First-principles data

## Ni2MnTi3(PO4)6 in R3
r²SCAN+U results
elastic constant (C15): -1.1 GPa

## CaGa2O(BO3)2 in R32
DFT-r2SCAN results
computed least direct gap: 4.60 eV

## ordered Sn0.2Ge0.8Se in C2/m
DFT-r2SCAN results
states at the Fermi level: 0.002 per eV per atom

## Sc2PtAu in P4/mmm
DFT-r2SCAN results
interband ε2 (3 eV): 4.1
interband ε2 (5 eV): 13

## AcCdSbO in P4/nmm
DFT-r2SCAN results
volume: 24.6 Å³ per atom

## YCo3Cu2 in P6/mmm
DFT-r2SCAN results
states at the Fermi level per eV per atom of its element (Y 4d): 0.37
states at the Fermi level per eV per atom of its element (Co 3d): 0.46
states at the Fermi level per eV per atom of its element (Cu 3d): 0.071

## Gd2TiO5 in Pnma
DFT-r2SCAN results
magnetisation: 0.38 T

## KAgPuCl6 in P-31c
r²SCAN+U results
field gradient Vzz (K): -0.51 ×10²¹ V/m²
field gradient's asymmetry (K): 0.34
quadrupole coupling size (K): 0.744 MHz
highest NQR line (K): 0.379 MHz
field gradient Vzz (Ag): 1.23 ×10²¹ V/m²
field gradient's asymmetry (Ag): 0.40

## LiTcO4·3H2O in P63mc
r²SCAN with spin–orbit coupling results
valence spin splitting: 0.00 meV
conduction spin splitting: 0.00 meV

## Ca5PoSe4 in I4/m
r²SCAN+rVV10 results
electrons per atom (filled shells, Po 6p): 5.4
band centre from the valence band top (filled shells, Po 6p): -1.25 eV
electrons per atom (filled shells, Se 4p): 5.4
band centre from the valence band top (filled shells, Se 4p): -1.80 eV

## ordered TiFeIrIn0.5Ga0.5 in P-4m2
DFT-r2SCAN results
bulk modulus: 178 GPa

## FeHfBr6 in C2/c
r²SCAN+U+rVV10 results
electron mass within layers: 4.3 m_e
electron density of states mass: 8.3 m_e
effective density of conduction states at 300 K: 6e+20 per cm³
distance to the next conduction band of its spin: 0.07 eV
hole mass: 8.8 m_e
hole mass within layers: 6.5 m_e

## Sc2ZrCuO in P4/mmm
DFT-r2SCAN results
mean Bader basin volume (Sc): 12.1 Å³
mean Bader basin volume (Zr): 17.9 Å³
mean Bader basin volume (Cu): 28.6 Å³
mean Bader basin volume (O): 10.8 Å³

## MnSb2Se4 in C2/m
r²SCAN+rVV10 shifted to the HSE06 gap results
computed onset above band gap: 0.25 eV
onset of direct absorption at 10 per μm: 1.95 eV
direct absorption at 589 nm: 20 per μm
efficiency of an ideal solar cell 0.5 μm thick by direct absorption: 24.9 %

## ordered Hf0.5Zr0.5Rh3 in P4/mmm
DFT-r2SCAN results
volume: 15.1 Å³ per atom

## Na5EuTaAs4 in Cc
r²SCAN+rVV10 results
field gradient Vzz (Eu): -9.15 ×10²¹ V/m²
field gradient's asymmetry (Eu): 0.32
quadrupole coupling size (Eu): 200 MHz
highest NQR line (Eu): 58.8 MHz
field gradient Vzz (Ta): -7.04 ×10²¹ V/m²
field gradient's asymmetry (Ta): 0.20

## α-WO3 in P4/nmm
DFT-r2SCAN results
gap slope with pressure: 5.1 meV/GPa
computed gap slope with log volume: -0.77 eV
computed least direct gap slope with log volume: -0.88 eV
hydrostatic bulk modulus: 150 GPa
observed: WO3 (P21/c): bulk modulus = 27 GPa

## SrTeS3 in P2_12_12_1
r²SCAN+rVV10 shifted to the HSE06 gap results
refractive index at 589 nm (along a): 3.08
refractive index at 589 nm (along b): 3.01
refractive index at 589 nm (along c): 3.03

## Ta3SI7 in P3m1
r²SCAN+rVV10 results
mean Bader charge (Ta): 1.40 e
mean Bader charge (S): -0.97 e
mean Bader charge (I): -0.46 e

## NaPd3Ge2 in Imma
DFT-r2SCAN results
electrons per atom (filled shells, Pd 4d): 9.4
band centre from the Fermi level (filled shells, Pd 4d): -3.38 eV
electrons per atom (filled shells, Ge 4s): 1.4
band centre from the Fermi level (filled shells, Ge 4s): -9.48 eV
electrons per atom (filled shells, Ge 4p): 2.9
band centre from the Fermi level (filled shells, Ge 4p): -3.82 eV

## Cs4UBr7 in C2/m
r²SCAN+U results
formation energy: -1.95 eV per atom

## TlSeO4 in R32
DFT-r2SCAN results
volume: 16.2 Å³ per atom

## La2Co3RhAs4 in P-4m2
DFT-r2SCAN results
magnetic moment: 0.00 μB per atom

## C9H20Cl2N2O5Pt in P-1
r²SCAN+rVV10 results
electron mass (at 2° from b): 0.99 m_e
electron mass (at 8° from a): 2.6 m_e

## Ba3YMg4 in P4/mmm
DFT-r2SCAN results
unscreened plasma energy of free electrons: 3.11 eV
least unscreened plasma energy over polarisations: 2.33 eV
lowest plasmon: 8.79 eV
plasmonic quality −ε1/ε2 at 633 nm: 0.15
sunlight absorbed by an opaque piece: 42 %
daylight through a 10 nm film: 37 %

## YAl3Ge3 in R-3
DFT-r2SCAN results
elastic constant (C11): 141 GPa
elastic constant (C12): 47.9 GPa
elastic constant (C13): 31.4 GPa
elastic constant (C33): 108 GPa
elastic constant (C44): 41.8 GPa
elastic constant (C14): 1.4 GPa

## Cu3Ga in I4/mmm
DFT-r2SCAN results
volume: 12.1 Å³ per atom

## Ca2Pd3In in R-3m
DFT-r2SCAN results
permittivity at 633 nm (ε1): -11
permittivity at 633 nm (ε2): 11

## AlC3NS2Cl5 in P-1
r²SCAN+rVV10 results
volume: 21.6 Å³ per atom
observed: volume = 22.63 Å³/atom (293 K, diffraction)

## SrHgPb in P6_3mc
DFT-r2SCAN results
mean Bader charge (Sr): 1.38 e
mean Bader charge (Hg): -0.77 e
mean Bader charge (Pb): -0.62 e

## Ba2IrZn2 in C2/m
DFT-r2SCAN results
reflectance (450 nm): 49 %
reflectance (550 nm): 50 %
reflectance (633 nm): 47 %
reflectance (650 nm): 47 %

## C11H9N5OS in P-1
r²SCAN+rVV10 results
electron mass (at 15° from [110]): 6.8 m_e
electron mass (at 15° from [1−10]): 7.3 m_e
electron mass (at 19° from the normal to the ab plane): 23 m_e